Computed values

Co3FePd3 (space group Imm2, orthorhombic) by MACE-MPA-0 (machine-learned potential) => V/N 13.3 Å^3/atom
HfPtSe6Sn (space group R3, rhombohedral) by rev-vdW-DF2 => V/N 24.7 Å^3/atom
In2Ga3AlAs6 (space group C2), C2 order with 36% unlike pairs by r2SCAN => V/N 24.5 Å^3/atom
GaIn3O16P4 (space group C2, monoclinic) by HSE06 => V/N 9.4 Å^3/atom
BGaIn2NP3 (space group P1, triclinic), +1% biaxial strain in the (010) plane by PBEsol => V/N 17.5 Å^3/atom
Ge2PbSeTe2 (space group I4/mmm, tetragonal) by PBEsol => V/N 26.7 Å^3/atom
Cu2S2TeTi (space group Imm2, orthorhombic) by MACE-MPA-0 (machine-learned potential) => V/N 21.7 Å^3/atom
Cl5InMg (space group Immm, orthorhombic) by MS2 => V/N 27.0 Å^3/atom
LaNd2OSn (space group P4/mmm, tetragonal), +2% biaxial strain in the (001) plane by PBEsol => V/N 24.2 Å^3/atom
Nb2Ti4Mo3 (space group P-3m1) by PBEsol => V/N 16.0 Å^3/atom
AcBi2Li3 (space group P-3m1, trigonal) by N12-SX => V/N 25.2 Å^3/atom
Ba2GeO6Ti (space group P4/mmm, tetragonal) by SevenNet-0 (machine-learned potential) => V/N 12.9 Å^3/atom
NbRh2Ru2W (space group Imm2, orthorhombic) by HSEsol => V/N 14.7 Å^3/atom
Cu3Ti (space group Pm-3m, cubic) by LDA (remark: doubtful) => V/N 12.4 Å^3/atom
Ca4Co3Ir3Pb2 (space group R-3m, rhombohedral) by PBEsol => V/N 18.7 Å^3/atom
BaPbAu2As2 (space group P-3m1) by r2SCAN => V/N 25.5 Å^3/atom
Ga3In2P5 (space group Imm2, orthorhombic), +0.8% biaxial strain in the (100) plane by PBEsol => V/N 22.3 Å^3/atom
CuV3O8 (space group C2/m), +0.5% biaxial strain in the (010) plane by r2SCAN (remark: doubtful) => V/N 12.2 Å^3/atom
BaMg2O7Si2 (space group C2/c, monoclinic) by rigid-ion Morse (force field) => V/N 13.3 Å^3/atom; vs measured: volume 13.19 Å³/atom (diffraction)
BaPbSr (space group P4/nmm, tetragonal) by HSE06 => V/N 44.0 Å^3/atom
N3WY (space group Pmc2_1, orthorhombic) by r2SCAN => V/N 13.0 Å^3/atom
Al4As3In2P3 (space group P3m1, trigonal), +1.5% biaxial strain in the (0001) plane by PET-OMAD-S (machine-learned potential) => V/N 23.8 Å^3/atom
Mo4Ta5W (space group P4/mmm, tetragonal) by r2SCAN => V/N 16.7 Å^3/atom
TiV5Mo2 (space group I4/mmm) by MACE-MPA-0 (machine-learned potential) => V/N 14.3 Å^3/atom
Co2Fe4Ni3Pt (space group Amm2, orthorhombic), at 3 GPa by PBEsol => V/N 11.1 Å^3/atom
Au2CdZn (space group P4/mmm) by GAM => V/N 18.5 Å^3/atom
Mo2NiPt (space group Pmm2, orthorhombic), at 2 GPa by SevenNet-0 (machine-learned potential) => V/N 14.4 Å^3/atom
Al2AsIn4P5 (space group P3m1, trigonal), +1.6% biaxial strain in the (0001) plane by PET-OMAD-S (machine-learned potential) => V/N 24.6 Å^3/atom
Co3Ru7W2 (space group Pm, monoclinic) by r2SCAN (remark: doubtful) => V/N 13.2 Å^3/atom
CdO5RhSr2 (space group Immm, orthorhombic), -2.25% biaxial strain in the (001) plane by MACE-MPA-0 (machine-learned potential) => V/N 14.3 Å^3/atom
AuSi4 (space group Ccce) by MS-PBEl => V/N 15.9 Å^3/atom
MgCd3S3Se (space group Pmmm), +1.5% biaxial strain in the (100) plane by BEEF-vdW => V/N 21.7 Å^3/atom